Computed values

r2SCAN gives Nb$_{2}$Pd$_{3}$Se$_{8}$ [Pbam] a calculated Kane energy of the transition across the least direct gap of 0.58 eV.
r2SCAN gives BN [F-43m] an electronic permittivity of 4.45. Measurements on it find an electronic permittivity of 4.5.
r2SCAN gives Cs$_{2}$NaAsI$_{6}$ [Fm$\bar{3}$m] an electronic permittivity by r2SCAN of 4.54.
r2SCAN+rVV10 predicts that Pa$_{5}$SiSb$_{3}$ [P6$_{3}$/mcm] has a volume of 24.6 Å³/atom.
r2SCAN gives Ti2GaN [P63/mmc] a width of the hyperbolic range of photon energy of 0.00 eV, a chroma C* of 4, a lightness L* of 79, a redness a* of -4, a yellowness b* of 2 and a least plasma energy over polarisations of 3.60 eV.
a learned potential, which relaxed it where DFT didn't predicts that WTc$_{3}$AlB$_{4}$ [Pmm2] has a volume, as a learned potential alone relaxes it of 10.24 Å³ per atom, a formation energy, as a learned potential alone relaxes it of -0.383 eV per atom and an energy above rivals, as a learned potential alone relaxes it of 40 meV per atom.
r2SCAN predicts that the (211) surface of ZrCu2Cd [Fm-3m] has a surface energy of 1.75 J/m2.
r2SCAN+rVV10 predicts that ZnBr$_{2}$ [R$\bar{3}$m] has a density of 4.99 g/cm³, an energy above competing phases of 42 meV/atom and a cohesive energy of 2.52 eV/atom. When it is measured, the cohesive energy is 162.6 kcal/mol (CdCl2 type). When ZnBr2 (I41/acd) is measured, the density is 4.2 g/cm³ (298 K).